Computed values

HSE06 hybrid DFT predicts that tetragonal Ti4IrZn (space group P4/mmm) has a calculated VBM–CBM gap of 0.0 eV.
SevenNet-l3i5 (machine-learned potential) gives orthorhombic LaYAl2 (space group Amm2) a wavenumber of the lowest-lying optical phonon at the Brillouin zone centre (negative if imaginary) of 74.62 1/cm.
PET-OMat-S (machine-learned potential) predicts that trigonal In4Al2PSb5 (space group P3m1) has a bulk modulus K of 42 GPa.
r2SCAN meta-GGA predicts that ZnNiP (space group P4/nmm) has a formation energy per atom of -0.3 eV/atom.
DFT-LDA gives tetragonal RbLiZnSe2 (space group I-4m2) a volume of 22 Å³/atom.
r²SCAN+rVV10 predicts that trigonal Mg2HgZn3Se6 (space group P3m1) has a volume of 25 Å³/atom.
SevenNet-0 (machine-learned potential) predicts that Hf4PtCu (space group P4/mmm) has a wavenumber of the lowest-lying optical phonon at the Brillouin zone centre (negative if imaginary) of 49.82 1/cm.
HSE06 hybrid DFT gives ZnCd2Al2Se6 (space group P1) (remark: doubtful: it includes the strain energy of another functional's geometry) an E_mix (ref. Zn3Al2Se6 and Cd3Al2Se6, both R3) of 1.483 meV per atom.
rVV10+SOC predicts that Ga3AlP2Sb2 (space group Cmm2) (+4.5% uniaxial strain along [001], other dimensions held) has a wavenumber of the lowest-lying optical phonon at the Brillouin zone centre (negative if imaginary) of 66.18 1/cm.
PET-MAD-S 1.6 (machine-learned potential) gives WRu5Si4 (space group P4/mmm) a wavenumber of the lowest-lying optical phonon at the Brillouin zone centre (negative if imaginary) of 60.18 1/cm.
PET-OMat-S (machine-learned potential) predicts that rhombohedral Ag3Au3O4 (space group R-3m) has a wavenumber of the lowest-lying optical phonon at the Brillouin zone centre (negative if imaginary) of 50.64 1/cm.
GGA-PBEsol gives tetragonal PoGa2S4 (space group I4/m) ((001)-plane biaxial strain: +2.4%) a volume of 25 Å³/atom.
r2SCAN meta-GGA gives TeAsCl (space group P3m1) a CBM effective mass of 0.20 m0.
GGA-PBEsol predicts that monoclinic CsO2F2 (space group C2/m) (at the lattice parameters of RbO2F2) has an average nearest-neighbor distance of 1.793 angstrom and a Cs-site bond length averaged over the 6 nearest neighbours of 2.817 angstrom.
GGA-PBEsol gives monoclinic MgCd2SeSTe (space group Cm) a volume of 28 Å³/atom.
GGA-PBEsol gives trigonal ScTlGeBr6 (space group P312) a bulk modulus K of 17 GPa.
In experiments on WP2 (C2/m), the volume is 14.60 Å³/atom (diffraction). r²SCAN+SOC gives WP2 (space group C2/m) a volume of 15 Å³/atom.
In the lab, Al4C3 (R-3m) shows a band gap of 3.0 eV (approximate value). DFT-LDA gives rhombohedral Al4C3 (space group R-3m) a calculated VBM–CBM gap of 1.4 eV.
HSE06 hybrid DFT gives orthorhombic Cr2InB2 (space group Cmmm) a bulk modulus K of 209 GPa.
MEAM (force field) gives hexagonal CoPd5 (space group P-62m) ((10-10)-plane biaxial strain: +1.5%) (remark: without LO-TO splitting) a highest phonon wavenumber at q = 0 (without LO–TO splitting) of 236 1/cm.
PET-MAD-S 1.6 (machine-learned potential) predicts that BeZnSe2 (space group Pmc21) has a relative energy E_rel (reference: Pmn21 structure) of 4.41 meV per atom.
r2SCAN meta-GGA gives In7NAs6 (space group R3m) a formation energy per atom of -0.2 eV/atom.
r2SCAN meta-GGA predicts that hexagonal Sc2InN (space group P63/mmc) has a volume of 17 Å³/atom.
r²SCAN+rVV10 predicts that tetragonal MoZn2Al (space group P4/mmm) (applied [100]–[001] shear of +4.5%) has an electronic density of states near the Fermi level (within about 0.2 eV) of 0.547 states/eV per atom, an average electron speed at the Fermi level of 3.796 10⁵ m/s, a strain energy of 10.19 meV per atom and a shearing stress of 5.080 GPa.
PBEsol+DMFT gives tetragonal ScNbSn (space group P4/nmm) a calculated VBM–CBM gap of 0.0 eV.
PET-OMat-S (machine-learned potential) gives tetragonal Zn6SeTe5 (space group P-4m2) a volume of 29 Å³/atom.
PET-OMat-S (machine-learned potential) predicts that monoclinic Cd2Si2P3Sb (space group C2) has a bulk modulus K of 63 GPa.
PET-OMAD-S (machine-learned potential) gives orthorhombic Zn3Al5 (space group Cmmm) a volume of 15 Å³/atom.
PET-OMAD-S (machine-learned potential) predicts that tetragonal CdHgZn2Te4 (space group P-42m) has a wavenumber of the lowest-lying optical phonon at the Brillouin zone centre (negative if imaginary) of 25.91 1/cm.
optB88-vdW gives rhombohedral MgHgZn2S4 (space group R3m) a CBM effective mass of 0.14 m0.
GGA-PBEsol gives tetragonal Li2ScGaSe4 (space group I-4) a formation energy per atom of -1.1 eV/atom.
MS1 gives cubic CsRbSe (space group F-43m) a volume of 48 Å³/atom.